Calculated properties

rhombohedral Al4C3 (R-3m)
functional: PET-OMAD-S (machine-learned potential)
volume: 11.5 Å³ per atom
observed: volume = 11.42 Å³/atom (diffraction)

zinc-blende BN, at p = 6 GPa
functional: r2SCAN meta-GGA
volume: 5.8 Å³ per atom
observed: BN (F-43m) at ambient pressure: volume = 5.91 Å³/atom (diffraction)

β-LiAl (Fd-3m)
functional: DFT (PBE)
volume: 16.0 Å³ per atom

rock-salt LaP (Fm-3m, no. 225)
functional: DFT-LDA
volume: 26.2 Å³ per atom
observed: volume = 27.34 Å³/atom (diffraction)

Ga3PSb2 (Imm2)
functional: SCAN
volume: 25.5 Å³ per atom

intermetallic WIr2Cu (P4/mmm, no. 123)
functional: DFT (PBE)
volume: 14.3 Å³ per atom

Li (Fm-3m)
functional: optB86b-vdW
volume: 20.7 Å³ per atom
observed: volume = 21.35 Å³/atom (diffraction)

intermetallic Ru3Cu (P-6m2, no. 187)
functional: DFT (PBEsol)
volume: 13.0 Å³ per atom

rock-salt TlBr
functional: DFT-LDA
volume: 33.9 Å³ per atom
observed: TlBr (Pm-3m): volume = 31.52 Å³/atom (diffraction)

ScPd2Ga (Fm-3m)
functional: MS2
volume: 15.8 Å³ per atom
observed: volume = 15.97 Å³/atom (diffraction)

YTlS2 (yttrium thallium sulfide) (R-3m, no. 166)
functional: DFT-LDA
volume: 24.2 Å³ per atom

antifluorite Na2Te
functional: MACE-MPA-0 (machine-learned potential)
volume: 32.4 Å³ per atom
observed: volume = 32.42 Å³/atom (diffraction)

β-Mg2Si, -1.5% [110] uniaxial strain
functional: CHGNet 0.3.0 (machine-learned potential)
volume: 21.4 Å³ per atom
observed: unstrained Mg2Si (Fm-3m): volume = 21.22 Å³/atom (diffraction)

NbAs2 (niobium arsenide) (C2/m, no. 12)
functional: PET-OMAD-S (machine-learned potential)
volume: 17.8 Å³ per atom
observed: volume = 18.01 Å³/atom (295 K, diffraction)

galena (PbS) (Fm-3m, no. 225)
functional: DFT (PBEsol)
volume: 25.7 Å³ per atom
observed: volume = 26.15 Å³/atom (diffraction)

fcc Cu, biaxially strained by +1.6% in the (001) plane
functional: GFN1-xTB (tight binding)
volume: 14.1 Å³ per atom
observed: unstrained Cu (Fm-3m): volume = 11.50 Å³/atom (diffraction)

A15 V3Ir
functional: r2SCAN meta-GGA
volume: 13.4 Å³ per atom
observed: volume = 13.70 Å³/atom (diffraction)

Mg3ZnO4 (magnesium zinc oxide) (P4/mmm, no. 123), biaxially strained by -2.4% in the (001) plane
functional: r2SCAN meta-GGA
volume: 9.1 Å³ per atom

L12 YPt3
functional: DFT (PBEsol)
volume: 16.8 Å³ per atom
observed: volume = 16.93 Å³/atom (diffraction)

brucite (MgH2O2), +1% [11-20] uniaxial strain
functional: PET-OMat-S+D3(BJ) (machine-learned potential)
volume: 8.0 Å³ per atom
observed: unstrained MgH2O2 (P-3m1): volume = 8.20 Å³/atom (diffraction)

3C-SiC (F-43m, no. 216), at p = 6 GPa
functional: Tersoff (force field)
volume: 10.1 Å³ per atom
observed: SiC (F-43m) at ambient pressure: volume = 10.35 Å³/atom (diffraction)

fcc Ag
functional: DFT (PBE)
volume: 17.6 Å³ per atom
observed: volume = 17.05 Å³/atom (293 K, diffraction)

CdZnO2 (cadmium zinc oxide) (R3m, no. 160)
functional: PET-OMAD-S (machine-learned potential)
volume: 13.8 Å³ per atom

fcc Hf
functional: r2SCAN meta-GGA
volume: 22.4 Å³ per atom
observed: Hf (P63/mmc): volume = 22.38 Å³/atom (diffraction)